Computed values

Formula & Space group & System & Functional & Remark & Result & observed \\
\hline
tin (Sn) & Ia-3, #206 & +2% uniaxial strain along [001] & GFN1-xTB (tight binding) & - & strain-induced change in total energy 1.181 meV/atom; axial stress under uniaxial loading (tensile positive) 0.625 GPa & - \\
Ga$_{4}$N$_{3}$As & Pmm2, #25 & - & PBE & - & a-axis length 3.385 angstrom; lattice parameter b 6.956 angstrom; length of lattice vector c 4.819 angstrom; crystal density 5.793 g/cm3; mean nearest-neighbour (NN) spacing 2.052 angstrom; shortest bond length from N to its first coordination sphere 1.976 angstrom & - \\
Au$_{3}$Sb$_{2}$Sn & Cmmm, #65 & - & r2SCAN & - & computed E$_{g}$ 0.0 eV & - \\
rhombohedral potassium niobate & - & - & PBEsol & without LO-TO splitting & maximum zone-center phonon frequency (no LO-TO splitting) 568 cm^-1 & highest zone-centre phonon 600 cm⁻¹ (A1(TO) frequency) \\